compound & symmetry & system & method & remark & result & measured \\
\hline
TaW2O8 & Amm2 & - & GGA-PBE & doubtful: it includes the strain energy of another functional's geometry & energy of formation -2.35 eV per atom & - \\
MgCr2O4 (magnesium chromite) & Fd-3m & [111] axis strained uniaxially by -2.4% & GGA-PBEsol & not the ground state & net moment 0.86 μB per atom & - \\
Mg4ZnO5 & I4/m & - & MACE-MPA-0 (machine-learned potential) & - & bulk modulus 154 GPa & - \\
CoGa2 & P4/mmm & - & GGA-PBEsol & - & energy of formation -0.28 eV per atom & - \\
Pd6GeSi2 & P-62m & [11-20] axis strained uniaxially by +1% & GGA-PBEsol & - & volume 14.2 Å³ per atom & - \\
S (elemental sulfur) & P3221 & - & HSE06@PBE & - & calculated band gap 2.92 eV & S (orthorhombic, Fddd): band gap = 2.6 eV \\
YbMnO2 & R-3m & - & PET-OMat-S (machine-learned potential) & not the ground state; without LO-TO splitting & top optical phonon 335 cm⁻¹ & - \\
PtNiSi2 & Pmc21 & [010] axis strained uniaxially by +2.4% & r²SCAN & - & lattice constant a 3.416 Å; lattice constant b 5.951 Å; lattice constant c 5.346 Å; density 9.471 g/cm³; mean distance to the nearest neighbour 2.327 Å; shortest distance from Si to its first shell of neighbours 2.305 Å & - \\
cubic tantalum(IV) carbide & - & - & GGA-PBEsol & - & elastic constant C44 183.0 GPa; Poisson's ratio (Hill average) 0.228; longitudinal speed of sound in a polycrystal 6.685 km/s; transverse speed of sound in a polycrystal 3.970 km/s; elastic Debye temperature 589.7 K & C44 = 190 GPa (B1, single crystal, neutron data), Poisson's ratio = 0.24 (face centered cubic), Debye temperature = 616 K (calorimetric, per gram-atom of alloy, low-temperature heat capacity) \\
AlB2-type calcium disilicide & - & - & GGA-PBEsol & - & energy of formation -0.36 eV per atom & CaSi2 (6-layer polytype, R-3m): formation enthalpy = -113.4 kJ/mol (powder, 298 K, Knudsen effusion mass spectrometry and microbalance) \\
SbScSe2Te & R3m & - & PBE+D3(BJ) & - & calculated band gap 0.51 eV & - \\
ordered Mo0.5W0.5Te2 & P-6m2 & - & GGA-PBE & - & calculated band gap 0.74 eV & - \\
Mg2CdZnS4 & I-42m & - & GGA-PBE & - & bulk modulus 58 GPa & - \\
Rb3K3Cu2O2 & P-4m2 & - & GGA-PBE & doubtful: the gap is so narrow that the bands may be inverted & hole mass (harmonic mean over directions) 1.125 m_e & - \\
Mg2Pt2TlHgSi2 & P3m1 & +2.4% (0001) biaxial strain & GGA-PBE & - & strain normal to the (0001) plane -2.228 % & - \\
CoNiSnO4 & Imma & - & PBE+U & - & lattice constant a 6.072 Å; lattice constant b 6.296 Å; lattice constant c 8.652 Å & - \\
ScTe (scandium monotelluride) & Fm-3m & - & GGA-PBE & - & density of states within about 0.2 eV of the Fermi level 0.794 states/eV per atom; mean Fermi velocity 5.359 10⁵ m/s; shear modulus (Hill average) 27.95 GPa; Young's modulus (Hill average) 73.12 GPa; elastic constant C11 155.0 GPa; elastic constant C12 17.77 GPa & - \\
Pt3NiGeSi3 & Pm & at 5 GPa & LDA+SOC & - & density of states within about 0.2 eV of the Fermi level 0.276 states/eV per atom & - \\
4H-carborundum & - & initial space group P63mc & GGA-PBEsol & - & elastic constant C33 545.7 GPa; elastic constant C44 157.0 GPa & C33 = 565 GPa (hexagonal (4H, 6H), single crystal, one value given for both 4H and 6H), C44 = 163 GPa (4H, 300 K) \\
ZrCl3 & P63/mcm & -3.6% biaxial strain in the (10-10) plane, other dimensions held & PBE+D3(BJ) & doubtful: the average over energy may be far from the value at the Fermi level itself, and can even change the other way & density of states within about 0.2 eV of the Fermi level 0.354 states/eV per atom & - \\
SnGeSi2O8 & P3m1 & - & PBE0@PBE & - & calculated smallest direct gap 5.761 eV & - \\
MoSe2 (molybdenum(IV) selenide) & - & two-dimensional crystal, under an in-plane biaxial strain of -1% & r²SCAN & - & ionization potential 5.52 eV & - \\
ordered Hf0.5Zr0.5 & P-6m2 & - & GGA-PBEsol & - & energy of formation -0.04 eV per atom & - \\
VTaC2 & P4/mmm & - & DFT-LDA & - & volume 9.9 Å³ per atom & - \\